mBEEF gives Rb3FeO3 [No. 12] a calculated widest gap near the Fermi level of 2.139 eV and a calculated gap between filled and empty levels of 2.139 eV.
HSEsol gives substitutional germanium on the tin site in a sheet of SnPtO4 (25% Ge) a calculated widest gap near the Fermi level of 3.726 eV and a calculated gap between filled and empty levels of 3.726 eV.
Experiment gives undoped Ag2CdSiS4 (Pmn21) a band gap of 2.56 eV (powder, diffuse reflectance). r2SCAN+D3(BJ)+SOC predicts that substitutional tellurium on the sulfur site (site 1 of 3) in wurtz-stannite Ag2CdSiS4 (12.5% Te) has a calculated widest gap near the Fermi level of 0.989 eV and a calculated gap between filled and empty levels of 0.989 eV.
r2SCAN+D4 predicts that In3GaAl4N8 [No. 8] has a calculated widest gap near the Fermi level of 1.556 eV and a calculated gap between filled and empty levels of 1.556 eV.
EV93 gives substitutional cadmium on the lithium site in LiNbO2 [No. 194] (1 in 8) a calculated widest gap near the Fermi level of 1.204 eV and a calculated gap between filled and empty levels of 0.000 eV.
r2SCAN+rVV10 predicts that substitutional lead on the indium site (site 2 of 2) in In2Ga4BP7 [No. 8] (1 in 4) has a calculated widest gap near the Fermi level of 0.606 eV and a calculated gap between filled and empty levels of 0.000 eV.
HSE06 gives substitutional zinc on the cadmium site in stannite Cu2CdSiTe4 [No. 121] (1 in 4) a calculated widest gap near the Fermi level of 1.171 eV and a calculated gap between filled and empty levels of 1.171 eV.
As measured, undoped MgSiAs2 (I-42d) has an optical gap of 1.83 eV (at an unstated temperature). DD-RSH-CAM predicts that substitutional silver on the silicon site in chalcopyrite MgSiAs2 (1 in 16) has a calculated widest gap near the Fermi level of 0.871 eV, a net spin moment of the cell of 3 μB and a largest spin moment on one atom of 0.238 μB.